DFT results

[PBEsol] CuPt-ordered In2PAs (R3m), +2% biaxial strain in the (0001) plane, other dimensions held (remark: without LO-TO splitting): maximum zone-center phonon frequency (no LO-TO splitting) = 292 cm⁻¹
[PET-OMAD-S (machine-learned potential)] SbGaPAs (R3m) (remark: without LO-TO splitting): maximum zone-center phonon frequency (no LO-TO splitting) = 341 cm⁻¹
[PET-MAD-S 1.6 (machine-learned potential)] ordered Cd₀.₅Zn₀.₅Se (Pmc2₁), in the CdZnS₂ lattice (remark: without LO-TO splitting): maximum zone-center phonon frequency (no LO-TO splitting) = 274 cm⁻¹
[Stillinger-Weber (force field)] Zn₃Cd₃STe₅ (Cm) (remark: without LO-TO splitting): maximum zone-center phonon frequency (no LO-TO splitting) = 389 cm⁻¹
[PBEsol] GaSb (gallium antimonide) (F-43m), in the InSb lattice (remark: without LO-TO splitting): maximum zone-center phonon frequency (no LO-TO splitting) = 173 cm⁻¹; vs expt.: unstrained GaSb (zinc blende, F-43m): highest zone-centre phonon 225.6 cm⁻¹ (Raman scattering)
[PBE] NbTi₂HfSi₄ (Pmmm) (remark: without LO-TO splitting): maximum zone-center phonon frequency (no LO-TO splitting) = 373 cm⁻¹
[PBEsol] wurtzite ZnTe (P63mc) (remark: without LO-TO splitting): maximum zone-center phonon frequency (no LO-TO splitting) = 184 cm⁻¹; vs expt.: ZnTe (zinc blende, F-43m): highest zone-centre phonon 177 cm⁻¹ (single crystal, 300 K, off-resonance Raman)
[CHGNet 0.3.0 (machine-learned potential)] ordered Cd₀.₇₅Zn₀.₂₅Se (Pm) (remark: without LO-TO splitting): maximum zone-center phonon frequency (no LO-TO splitting) = 165 cm⁻¹